Simulation summary

PBE run on ordered Sc0.6Al0.4N (C2/m) finished: calculated band gap = 0.45 eV
PBE run on Al5Cd (P2/m), (001) face, 21.6 Å slab finished: vacuum work function = 4.05 eV
HSE06@PBE run on BiSbS3 (P21/m), two-dimensional crystal, 2-layer finished: electron affinity χ = 4.98 eV
r2SCAN run on PbSbS2Br (C2/m) finished: shortest interatomic distance = 2.499 Å
PET-OMAD-S (machine-learned potential) run on Cd3Nb2SbP3 (R3m) finished: average volume per atom = 22.8 A^3/atom
PBE run on MoFeP (Pnma), (010) surface, 5.5 Å film (remark: doubtful) finished: N(E) within ~0.2 eV of E_F = 1.234 states/eV per atom
r2SCAN run on TiSi (Cmmm), (010) surface, 10.3 Å film finished: vacuum work function = 3.63 eV
PBE run on SnSiO4, (010) film, about 10 Å thick ({110} on the underlying tetragonal axes) finished: unit cell dimension a = 2.976 Å, length of lattice vector b = 6.326 Å, nearest-neighbor distance averaged over all atoms = 1.863 Å, z_max − z_min of the atomic positions = 8.846 Å
LDA (VWN) run on Bi3TeSe2 (P3m1) finished: calculated energy separation between the highest filled and lowest empty states = 0.000 eV
PBE run on hcp Zr, (10-11) face, 9.9 Å slab finished: nearest-neighbor distance averaged over all atoms = 3.067 Å, height difference between the highest and lowest nuclei in the film = 7.537 Å, shortest interatomic distance = 3.066 Å
PBE run on ordered W0.5Mo0.5Al5 (P312) finished: unit cell dimension a = 4.916 Å, lattice constant c = 8.886 Å
PBEsol run on TiGeSi (Fdd2), (100) face, 3.7 Å slab finished: surface energy per unit area = 1.85 J/m2
PBEsol run on TiGeO4 (Pmn21), (100) face, 8.7 Å slab finished: ionisation energy = 6.48 eV
PBE run on Pb (Fm-3m) finished: average volume per atom = 31.8 A^3/atom [experimental value: volume = 30.32 Å³/atom (diffraction)]
PBE run on TiPtSi (Pnma), neutral Pt-on-Ti antisite, 24-atom cell finished: average outward relaxation of the first-neighbor shell around the defect = 0.007 Å, maximum host-atom displacement = 0.064 Å
PBE run on 211 MAX phase AlV2C, (10-10) face, 5.0 Å slab finished: surface energy per unit area = 2.76 J/m2
HSE06@PBE run on ZnCd2Cl6 (C2/m), two-dimensional crystal, 2-layer finished: calculated minimum vertical band gap = 5.160 eV
HSE06@PBE run on ferruccite (NaBF4) (Cmcm), (001) surface, 10.3 Å film finished: calculated minimum vertical band gap = 10.32 eV
PBE+D4 run on In3AsSb2 (Imm2), (010) face, 6.8 Å slab finished: calculated minimum vertical band gap = 0.694 eV
PBEsol run on CoSi (R3), Ga(Si) defect (site 2 of 2), +1.6% biaxial strain in the (111) plane, 1/16 doping (remark: doubtful) finished: total spin moment m_s of the cell = 0.304 μ_B, max. atomic spin moment m_s = 0.029 μ_B
r2SCAN run on GeC (R-3m) finished: calculated minimum vertical band gap = 1.803 eV
vdW-DF-cx run on Hf2Sn2Se7S (Cm) finished: direction-averaged hole mass m_h (harmonic mean) = 0.613 m0
PBEsol run on GaYO3 (C2/m), (001) face, 12.0 Å slab finished: electron affinity χ = 4.73 eV
r2SCAN run on spinel CdAl2S4 (Fd-3m) finished: E_form = -1.14 eV per atom